DFT results

| crystal | space group | case | theory | result | measured |
|---|---|---|---|---|---|
| monoclinic YNbO4 | No. 13 | - | PBEsol | mean atomic volume 12.0 A^3/atom | YNbO4 (C2/c): volume 12.22 Å³/atom (diffraction) |
| orthorhombic Ta5Al | No. 65 | - | r²SCAN | E_form -0.08 eV atom⁻¹ | - |
| Cu7Co | Fm-3m | on the lattice of Rh7Co | PBEsol | DOS near EF (about ±0.2 eV) 0.708 states/eV per atom; electron spin polarization in an energy window around EF -53.66 %; highest spin moment of any atom 1.483 μ_B | - |
| Zn3S2Se | R3m | +3% biaxial strain in the (0001) plane | r²SCAN | strain-induced change in total energy 16.15 meV/atom; half-trace of the in-plane stress tensor (compression negative) 4.109 GPa | - |